DFT results

CsTiBr3 (P63/mmc) / r2SCAN meta-GGA / atomic volume 32.8 Å^3/atom [expt.: volume 32.27 Å³/atom (diffraction)]
CsAu (Fm-3m) / r2SCAN meta-GGA / atomic volume 48.1 Å^3/atom [expt.: CsAu (Pm-3m): volume 38.60 Å³/atom (293 K, diffraction)]
B5Be2GdO11 (Pna2_1) / r2SCAN meta-GGA / atomic volume 9.9 Å^3/atom [expt.: volume 9.86 Å³/atom (293 K, diffraction)]
CuF5Sr (C2/c) / HSE06 hybrid DFT / atomic volume 15.4 Å^3/atom
NbMo2Si6 (I4/mmm), no spin / r2SCAN meta-GGA / atomic volume 13.8 Å^3/atom
BCFe2O6 (R32) / r2SCAN meta-GGA / atomic volume 9.3 Å^3/atom
B2OsY (Pnma), no spin / r2SCAN meta-GGA / atomic volume 12.4 Å^3/atom
CrH3TeO6 (R3) / r2SCAN meta-GGA / atomic volume 8.9 Å^3/atom
Mn2GeTcO6 (R3) / r²SCAN+U / atomic volume 10.9 Å^3/atom
AcClO (R-3m) / r²SCAN+rVV10 / atomic volume 24.6 Å^3/atom [expt.: AcClO (P4/nmm): volume 21.31 Å³/atom (diffraction)]
NiAs-type PtSn (P6_3/mmc) / DFT (PBE) / atomic volume 20.9 Å^3/atom [expt.: volume 19.81 Å³/atom (diffraction)]
CaHfLu2O6 (P-1) / r2SCAN meta-GGA / atomic volume 12.5 Å^3/atom
C3Fe2SiW3 (Amm2) / r2SCAN meta-GGA / atomic volume 10.8 Å^3/atom
Pd2TlZn (I4/mcm) / r2SCAN meta-GGA / atomic volume 16.5 Å^3/atom
FeO6TaZn2 (R3) / r²SCAN+U / atomic volume 10.7 Å^3/atom
NiO3Pb (R-3) / r²SCAN+U / atomic volume 12.0 Å^3/atom
Bi2PbS4 (C2/m) / r²SCAN+rVV10 / atomic volume 26.3 Å^3/atom [expt.: Bi2PbS4 (Pnma): volume 25.03 Å³/atom (diffraction)]
Ca2H5Ir (P4/nmm) / r2SCAN meta-GGA / atomic volume 11.8 Å^3/atom
NRhSc3 (P4/nmm) / r2SCAN meta-GGA / atomic volume 16.0 Å^3/atom
F3GaK (R-3m) / r²SCAN+rVV10 / atomic volume 15.9 Å^3/atom
BCuS3Zn (C222_1) / r2SCAN meta-GGA / atomic volume 15.8 Å^3/atom
O4UYb (P4/mbm) / r2SCAN meta-GGA / atomic volume 12.5 Å^3/atom
InNaS4Y2 (P2/m) / HSEsol / atomic volume 23.8 Å^3/atom
Cs6GaBi3 (P21/m) / r²SCAN+rVV10 / atomic volume 45.5 Å^3/atom
Cd3Se4Tl2 (P-4m2) / r²SCAN+rVV10 / atomic volume 28.7 Å^3/atom
Ho4O9Sr3 (R3) / r2SCAN meta-GGA / atomic volume 15.9 Å^3/atom
Bi4MgNi2 (Fmmm) / r²SCAN+rVV10 / atomic volume 24.4 Å^3/atom
GdMg4 (R-3m) / DFT (PBE) / atomic volume 25.0 Å^3/atom
LiSbO3 (R-3) / HSE06 hybrid DFT / atomic volume 11.4 Å^3/atom [expt.: LiSbO3 (Pnna): volume 10.78 Å³/atom (diffraction)]
Co3F8 (P-1) / r²SCAN+U / atomic volume 12.4 Å^3/atom
La3O5Rb (R3m) / r2SCAN meta-GGA / atomic volume 18.3 Å^3/atom
BaCaMgTe2Se (Cmcm) / r2SCAN meta-GGA / atomic volume 32.1 Å^3/atom